C7H9FN2O2 (P-1): theory against experiment

### Volume
| source | value | notes |
|---|---|---|
| r2SCAN+rVV10 | 8.75 Å³/atom | calculated |
| measured | 9.72 Å³/atom | 296 K, diffraction |